Calculated properties

Experimentally, Zr3Al (Pm-3m) at ambient pressure has a volume of 21.18 Å³/atom (diffraction).
Task: estimate the GGA-PBE result for the Zr-Al compound Zr3Al (Pm-3m) (under 8 GPa).
Answer: volume 19.6 Å³/atom

Q: What does GGA-PBEsol give for GaScN2 (P3m1)?
A: The volume is 12.8 Å³/atom.

Experiment gives unstrained TiC (Fm-3m) a volume of 10.13 Å³/atom (diffraction).
Q: What does GFN1-xTB (tight binding) give for rock-salt TiC (Fm-3m) (+1.6% biaxial strain parallel to (001))?
A: The volume is 10.0 Å³/atom.

Experiment gives CdSe (wurtzite, P63mc) at ambient pressure a thermal conductivity of 6.2 W/(m K) (single crystal).
Q: What does PET-OMat-S (machine-learned potential) give for zinc-blende CdSe (under 1.5 GPa)?
A: The mean lattice thermal conductivity at 300 K is 9.791 W/(m K) and the mean lattice thermal conductivity at 300 K with a single isotope of each element is 10.16 W/(m K).

Q: What does GGA-PBEsol give for the Ir-Cu compound IrCu (P-6m2)?
A: The elastic Debye temperature is 349.2 K.

Task: estimate the PW91 result for CaCu5 (P6/mmm).
Answer: volume 15.2 Å³/atom

Experiment gives CdTe (F-43m) at ambient pressure a volume of 34.01 Å³/atom (diffraction).
Task: estimate the GGA-PBEsol result for CdTe (cadmium telluride) (under 1.5 GPa).
Answer: volume 33.1 Å³/atom

Experiment gives AgCl (Fm-3m) a band gap of 3.25 eV (4.2 K, optical absorption).
Task: estimate the PBE+D3(BJ) result for rock-salt AgCl (Fm-3m).
Answer: theoretical band gap 1.12 eV

Experimentally, ZrGeO4 (I41/a) has a = 4.871, c = 10.57 Å (scheelite).
Q: What does GGA-PBEsol give for ZrGeO4 (I41/a)?
A: The lattice constant a is 4.869 Å, the lattice constant c is 10.54 Å, the density is 6.061 g/cm³ and the mean distance to the nearest neighbour is 1.840 Å.

Q: What does PET-MAD-S 1.6 (machine-learned potential) give for the Au-Cu-Al compound AuCuAl2 (P3m1)?
A: The shear modulus (Hill average) is 34.38 GPa, the Young's modulus (Hill average) is 92.94 GPa, the elastic constant C11 is 127.4 GPa, the elastic constant C12 is 75.80 GPa, the elastic constant C13 is 90.68 GPa and the elastic constant C33 is 204.9 GPa.

Task: estimate the GGA-PBE result for Na2PdH2 (sodium palladium hydride) (I4/mmm).
Answer: volume 14.6 Å³/atom

Q: What does Vashishta (force field) give for zinc-blende InP (F-43m) (-1% biaxial strain in the (001) plane)?
A: The energy relative to the unstrained cell is 1.529 meV/atom and the mean in-plane stress, positive in tension is -0.977 GPa.

Task: estimate the r²SCAN result for Ir2Sb (iridium antimonide) (Fm-3m).
Answer: volume 18.2 Å³/atom

Q: What does GGA-PBEsol give for the Co-Cu-Al compound CoCuAl3 (P3m1)?
A: The resistivity at 300 K is 6.6 μΩ cm.

Task: estimate the GGA-PBEsol result for the Ti-Cd compound TiCd (P4/nmm) (+1% biaxial strain parallel to (001)).
Answer: density of states within about 0.2 eV of the Fermi level 0.645 states/eV per atom, mean Fermi velocity 3.407 10⁵ m/s, Drude plasma energy (mean over directions) 4.204 eV, Drude plasma energy (in the basal plane) 4.386 eV, Drude plasma energy (along c) 3.812 eV and resistivity times mean free path, ρλ (mean over directions) 15.06 10⁻¹⁶ Ω m²

Task: estimate the r²SCAN result for Ti2CGe MAX phase (P6_3/mmc).
Answer: volume 13.3 Å³/atom

Q: What does PET-OMAD-S (machine-learned potential) give for MgZn3S4 (P-43m)?
A: The volume is 20.0 Å³/atom.

Task: estimate the GGA-PBEsol result for MgCu2-type HfMo2.
Answer: density of states within about 0.2 eV of the Fermi level 0.523 states/eV per atom, shear modulus (Hill average) 69.48 GPa, Young's modulus (Hill average) 187.9 GPa, elastic constant C11 292.6 GPa, elastic constant C12 172.0 GPa and elastic constant C44 76.35 GPa

Experiment gives ZnTe (F-43m) at ambient pressure a volume of 28.22 Å³/atom (diffraction).
Task: estimate the PET-OMAD-S (machine-learned potential) result for ZnTe (zinc telluride) (under 1.5 GPa).
Answer: volume 27.2 Å³/atom

Task: estimate the PBE+D3(BJ) result for SrZn2Sb2 (strontium zinc antimonide) (P-3m1) (+4.5% (0001) biaxial strain, out-of-plane dimension fixed) (remark: doubtful).
Answer: density of states within about 0.2 eV of the Fermi level 0.063 states/eV per atom

In experiments on TaC (Fm-3m), the volume is 11.04 Å³/atom (diffraction).
Q: What does GGA-PBE give for cubic TaC?
A: The volume is 11.2 Å³/atom.

Task: estimate the PET-OMAD-S (machine-learned potential) result for Ca2SeS (P4/mmm).
Answer: bulk modulus 54 GPa

Task: estimate the rSCAN result for perovskite CsCdF3 (+1% biaxial strain parallel to (001)).
Answer: electron effective mass 0.42 m_e

Experiment gives unstrained ZnO (zincite, P63mc) a density of 5.606 g/cm³.
Q: What does GGA-PBEsol give for ZnO (zinc oxide) (F-43m) (under uniaxial strain of -1% in the [001] direction)?
A: The density is 5.743 g/cm³, the mean distance to the nearest neighbour is 1.970 Å, the shortest distance from Zn to its first shell of neighbours is 1.970 Å, the longest distance from Zn to its first shell of neighbours is 1.970 Å and the mean transverse strain is 0.443 %.